Simulation summary

## Cd5HgS3Se3 (Pm)
Stillinger-Weber (force field) results
mean atomic volume: 26 Å^3/atom

## anti-Ruddlesden–Popper Bi2Ca4O
MACE-MPA-0+D3(BJ) (machine-learned potential) results
mean atomic volume: 26 Å^3/atom

## CoCrSi2 (P21)
PBE results
mean atomic volume: 12 Å^3/atom

## Ge2N8SiSn3 (Pm)
PBEsol results
mean atomic volume: 14 Å^3/atom

## Ag2AsCd2O8P (Amm2)
LDA results
mean atomic volume: 12 Å^3/atom

## BaCuH6In (F-43m)
PBE results
mean atomic volume: 13 Å^3/atom

## HfO4W (Cmmm)
MACE-MPA-0 (machine-learned potential) results
remark: doubtful: it relaxed to a cell whose proportions differ from the given one's by over 8%
mean atomic volume: 13 Å^3/atom

## zinc-blende cadmium oxide
MACE-MPA-0 (machine-learned potential) results
mean atomic volume: 17 Å^3/atom
observed: CdO (Fm-3m): volume = 12.94 Å³/atom (diffraction)

## ordered Sn0.5Si0.5O2 (C2221)
MACE-MPA-0+D3(BJ) (machine-learned potential) results
mean atomic volume: 16 Å^3/atom

## Bi4Te3 (C2/m)
PET-OMAD-S+D3(BJ) (machine-learned potential) results
mean atomic volume: 32 Å^3/atom
observed: Bi4Te3 (R-3m): volume = 34.22 Å³/atom (diffraction)

## InGaB2N4 (Pm)
SevenNet-l3i5 (machine-learned potential) results
mean atomic volume: 9 Å^3/atom

## KO6RbTa2 (C2/m)
SevenNet-l3i5 (machine-learned potential) results
mean atomic volume: 17 Å^3/atom